DFT results

* BiSbTe$_{3}$ (space group C2/m, monoclinic), 2D slab, 1 layer: PBE+D3(BJ) heat of formation -0.1 eV/atom
* Si$_{3}$GeSn$_{2}$ (space group Cm, monoclinic): r2SCAN meta-GGA calculated band gap E$_{g}$ 0.0 eV
* (11-20) Hg$_{3}$Zn$_{2}$Se$_{2}$Te$_{3}$ surface (space group R3m, rhombohedral), 4.5 Å film: DFT (PBE) surface energy σ 0.1 J/m²
* inverse spinel magnesium orthostannate (space group Imma, orthorhombic), Al$_{Sn}$ center, 1 in 4: r2SCAN+rVV10 (remark: doubtful: it includes the strain energy of another functional's geometry) substitution energy -1.1 eV
* In$_{2}$AlGaO$_{6}$ (space group R3, rhombohedral): DFT (PBE) m$_{e}$* 0.24 m_0
* blue gold (AuIn$_{2}$), (110) surface, 11.5 Å film: DFT (PBEsol) (remark: doubtful) D(E) averaged from about 0.2 eV below to about 0.2 eV above E$_{F}$ 0.396 states/eV per atom
* KMnS$_{2}$ (space group C2/c, monoclinic): RPBE+U total magnetic moment per atom 1.0 Bohr magnetons per atom
* (100) t-hafnium dioxide surface, 9.0 Å film: HSE06@PBE calculated band gap E$_{g}$ 4.8 eV [experiment: bulk HfO2 (amorphous): band gap 5.7 eV (electron energy loss spectroscopy)]
* nickel monoxide (NiO) (space group Fm-3m, cubic): DFT (PBE) (remark: not the ground state) D(E) averaged from about 0.4 eV below to about 0.4 eV above E$_{F}$ 0.583 states/eV per atom, electron spin polarization in an energy window around E$_{F}$ -12.37 %, largest on-site spin moment 1.450 Bohr magnetons [experiment: ordered moment 1.9 μB (rhombohedrally distorted rocksalt, antiferromagnetic, for Ni, 7.7 K, neutron powder diffraction)]
* Ca$_{2}$VTaO$_{6}$ (space group P4/mmm, tetragonal): DFT (PBEsol) D(E) averaged from about 0.4 eV below to about 0.4 eV above E$_{F}$ 0.256 states/eV per atom, electron spin polarization in an energy window around E$_{F}$ 55.50 %, largest on-site spin moment 1.254 Bohr magnetons
* HfZrTiN$_{3}$ (space group C2, monoclinic), S$_{N}$ center (site 3 of 3), 1 in 15: r2SCAN meta-GGA D(E) averaged from about 0.4 eV below to about 0.4 eV above E$_{F}$ 0.387 states/eV per atom
* (100) Te$_{5}$Se surface (space group C2, monoclinic), 17.6 Å film: DFT (PBEsol) nearest-neighbor distance averaged over all atoms 2.762 Å, slab thickness between the outermost nuclei 16.35 Å, shortest interatomic distance 2.625 Å